Simulation summary

LaLuO6Y2 (#156), (11-20) surface, 3.7 Å film by r2SCAN (remark: doubtful: it includes the strain energy of another functional's geometry) → surface formation energy 1.20 J/m^2
MoNbW (#42), (010) surface, 11.3 Å film by r2SCAN → surface formation energy 2.96 J/m^2
moncheite (platinum ditelluride) by r²SCAN+SOC → density of electronic states g(E) within roughly 0.2 eV on either side of the Fermi level 0.399 states/eV per atom
MoSeTe (#11), sheet, 3 layers by LDA → density of electronic states g(E) within roughly 0.2 eV on either side of the Fermi level 0.359 states/eV per atom
NaBiS2 (sodium bismuth sulfide) (#166) by r2SCAN → calculated band gap 1.86 eV [lab value: NaBiS2 (alloy, Fm-3m): band gap 1.4 eV (nanostructure, optical absorption)]
wurtzite cadmium sulphide, (11-20) surface, 10.5 Å film by RPBE → electron affinity 4.15 eV [lab value: CdS (P63mc): electron affinity 4.5 eV]
Ag3Cd (#194), (0001) surface, 9.6 Å film by revPBE (remark: doubtful) → density of electronic states g(E) within roughly 0.2 eV on either side of the Fermi level 0.318 states/eV per atom
NiAl (nickel monoaluminide) (#166) by MACE-MPA-0 (machine-learned potential) → cell volume per atom 12.5 Å3/atom [lab value: NiAl (Pm-3m): volume 11.96 Å³/atom (diffraction)]
GeSi8Sn3 (#1) by PET-OMat-S (machine-learned potential) → K_0 67 GPa
ordered In0.6Ga0.4P (#44) by r2SCAN (remark: doubtful: it includes the strain energy of another functional's geometry) → formation enthalpy -0.41 eV per atom
SC16 gallium(III) arsenide, (001) surface, 3.5 Å film by r2SCAN → mean distance to the closest neighbouring atom 2.396 Å, geometric slab thickness excluding atomic radii 2.213 Å, smallest interatomic separation 2.396 Å
famatinite (Cu3S4Sb), germanium substitutional on antimony (GeSb), 1 in 4 by r2SCAN → density of electronic states g(E) within roughly 0.4 eV on either side of the Fermi level 0.308 states/eV per atom